Calculated properties

PET-OMat-S (machine-learned potential) run on Au1 Cu1 Ge2 La1 in F222, No. 22 finished: volume = 19.9 Å^3/atom
MACE-MPA-0 (machine-learned potential) run on Mo1 N2 Ti2 V1 in Imm2, No. 44, uniaxial strain ∥ [001]: -1% finished: volume = 11.8 Å^3/atom
r2SCAN+D3(BJ) run on C2 F1 N1 O1 in P-1, No. 2 finished: volume = 14.6 Å^3/atom
PET-MAD-S 1.6 (machine-learned potential) run on Pt1 Zn3 in P63/mmc, No. 194 finished: volume = 14.0 Å^3/atom
PET-MAD-S 1.6 (machine-learned potential) run on ZrWN in Imma finished: volume = 13.5 Å^3/atom
PET-OMAD-S (machine-learned potential) run on Al2 Ba2 O5 in C2/m, No. 12 finished: volume = 14.0 Å^3/atom
PET-OMat-S (machine-learned potential) run on β-cristobalite SiO2 in I-42d, No. 122 finished: volume = 15.6 Å^3/atom; vs measured: SiO2 (P3221): volume = 12.55 Å³/atom (diffraction)
LDA run on Si2 Sr1 Y1 Zn2 in P-3m1, No. 164 finished: volume = 20.4 Å^3/atom
HSE06 run on Hf1 In1 Zn1 Zr1 in I4/mmm, No. 139, pressure: 15 GPa finished: volume = 17.8 Å^3/atom
PBEsol run on O6 Ta1 V1 Zn1 in P1, No. 1, (001) plane strained biaxially by +1% finished: volume = 14.5 Å^3/atom
HISS run on Cd3 Hg1 Se3 Te2 Zn1 in Cm, No. 8 finished: volume = 29.5 Å^3/atom
r²SCAN run on Mg4 O7 Zn3 in I4/mmm, No. 139, (001) plane strained biaxially by -1.5% finished: volume = 9.3 Å^3/atom
r²SCAN run on As2 Cs1 K2 Rb3 in P3m1, No. 156, uniaxial strain ∥ [0001]: +1% finished: volume = 41.9 Å^3/atom
MACE-MPA-0 (machine-learned potential) run on Au in Fm-3m, No. 225 finished: volume = 18.1 Å^3/atom; vs measured: volume = 16.96 Å³/atom (diffraction)
PBEsol run on ordered PtI0.75Br1.25 in P1, No. 1 finished: volume = 29.4 Å^3/atom
HSEsol+SOC run on TaV2 in Cmcm finished: volume = 14.4 Å^3/atom; vs measured: TaV2 (Fd-3m): volume = 15.29 Å³/atom (diffraction)